{"formula": "hexagonal ZrIr3", "sg": "P6_3/mmc, no. 194", "xc": "DFT (PBE)", "density of electronic states g(E) within roughly 0.2 eV on either side of the Fermi level [states/eV per atom]": 0.683}
{"formula": "HfTi3H8", "sg": "I4/mmm", "xc": "DFT-LDA", "average volume per atom [Å³ per atom]": 7.2}
{"formula": "orthorhombic HfBe", "sg": "Cmmm, no. 65", "xc": "PET-OMAD-S (machine-learned potential)", "G_VRH [GPa]": 76.42, "E_Hill [GPa]": 191.2, "highest Γ-point phonon frequency of the simulation cell [cm⁻¹]": 471.9, "Poisson's ratio (Hill)": 0.251, "longitudinal wave velocity of the polycrystalline aggregate [km s⁻¹]": 4.673, "polycrystalline transverse sound velocity [km s⁻¹]": 2.695}
{"formula": "orthorhombic NiCu2", "sg": "Immm, no. 71", "xc": "DFT (PBEsol)", "bulk modulus B [GPa]": 187}
{"formula": "tetragonal CaRh2Si2", "sg": "I4/mmm, no. 139", "xc": "WC", "calculated VBM–CBM gap [eV]": 0.00}
{"formula": "trigonal copper dialuminide", "sg": "P-3m1, no. 164", "xc": "DFT (PBEsol)", "average volume per atom [Å³ per atom]": 14.3, "lab value": "CuAl2 (I4/mcm): volume 14.96 Å³/atom (diffraction)"}
{"formula": "ZnO", "sg": "F-43m", "case": "+2% uniaxial strain along [001], other dimensions held", "xc": "GW (G₀W₀@PBE)", "calculated VBM–CBM gap [eV]": 1.73, "lab value": "unstrained ZnO (zinc blende, F-43m): band gap 3.27 eV"}
{"formula": "orthorhombic TaMo3", "sg": "Cmmm, no. 65", "xc": "PET-MAD-S 1.6 (machine-learned potential)", "average volume per atom [Å³ per atom]": 16.3}
{"formula": "α-cesium chloride", "sg": "Pm-3m, no. 221", "xc": "DFT (PBE)", "remark": "without LO-TO splitting", "maximum zone-center phonon frequency (no LO-TO splitting) [cm⁻¹]": 74, "lab value": "CsCl (Pm-3m): highest zone-centre phonon 101 cm⁻¹ (film, far-infrared transmission)"}
{"formula": "zinc-blende ZnSe", "sg": "F-43m, no. 216", "xc": "DFT (PBEsol)", "G_VRH [GPa]": 28.72, "E_Hill [GPa]": 75.24, "C11 [GPa]": 89.65, "C12 [GPa]": 54.09, "C44 [GPa]": 39.61, "lab value": "shear modulus 29.1 GPa, Young's modulus 70 GPa (CVD material), C11 80 GPa (300 K), C12 48.81 GPa (cubic, single crystal, 298 K, constant E), C44 39.84 GPa (zinc blende)"}
{"formula": "Hf4CN2", "sg": "I4/mmm", "xc": "optB88-vdW", "remark": "doubtful: it includes the strain energy of another functional's geometry", "ΔHf [eV/atom]": -1.45}
{"formula": "tetragonal ordered BeSe0.5S0.5", "sg": "P-4m2, no. 115", "xc": "DFT (PBEsol)", "direction-averaged lattice contribution to the thermal conductivity at room temperature [W/(m K)]": 85.16, "lattice contribution to the thermal conductivity normal to the c axis at room temperature [W/(m K)]": 93.88, "c-axis κ_lat at room temperature [W/(m K)]": 67.71, "directionally averaged lattice thermal conductivity at room temperature without isotope scattering [W/(m K)]": 117.8}
{"formula": "cubic vanadium(II) chloride", "sg": "Fm-3m, no. 225", "xc": "DFT (PBE)", "net spin moment [μ_B/atom]": 1.00}
{"formula": "tetragonal ordered In0.25Al0.75P", "sg": "I-42m, no. 121", "xc": "DFT (PBEsol)", "remark": "doubtful", "conduction-band effective mass [m0]": 0.36}
{"formula": "diamond cubic Si", "sg": "Fd-3m", "case": "at 3 GPa", "xc": "SCC-DFTB (tight binding)", "average volume per atom [Å³ per atom]": 19.8, "lab value": "Si (Fd-3m) at ambient pressure: volume 20.02 Å³/atom (diffraction)"}
{"formula": "cubic BeAu", "sg": "Pm-3m, no. 221", "xc": "DFT (PBEsol)", "bulk modulus B [GPa]": 168}